Q: What does LDA give for SrNbSbS6 (P312) (remark: without LO-TO splitting)?
A: The maximum zone-center phonon frequency (no LO-TO splitting) is 368 1/cm.

Task: estimate the rev-vdW-DF2 result for ordered MnPS1.5Se1.5 (R3) (+0.5% (0001) biaxial strain).
Answer: magnetization M 0.00 μ_B/atom

Task: estimate the AM05 result for Cd2HgS2Se (P3m1) (at 1.5 GPa) (remark: doubtful: the differences between the cells may be largely numerical noise or rounding).
Answer: calculated VBM–CBM gap 0.19 eV

Q: What does PBE give for ilmenite lithium metaniobate (remark: doubtful: it includes the strain energy of another functional's geometry)?
A: The formation energy is -2.57 eV/atom.
Experiment gives LiNbO3 (rhombohedral, R3c) a formation enthalpy of -1342 kJ/mol (powder, 298 K, oxide melt solution calorimetry with thermochemical cycle).

Task: estimate the PBE result for MnIrSi (Pnma).
Answer: formation energy -0.53 eV/atom

Q: What does optB88-vdW give for wurtzite MgTe (P63mc) (-0.75% biaxial strain in the (0001) plane)?
A: The calculated VBM–CBM gap is 2.48 eV.
In the lab, unstrained MgTe (β, wurtzite, P63mc) shows a band gap of 3.49 eV (direct).

Task: estimate the PBE result for manganous sulfide (Cmc2_1) (-1.5% strain applied along the [100] axis).
Answer: longest center-to-vertex distance in the S coordination polyhedron 2.377 Å and mean transverse normal strain 0.485 %

Task: estimate the PET-OMat-S (machine-learned potential) result for MnFe6Pt2Pd (P4mm).
Answer: atomic volume 13.0 A^3/atom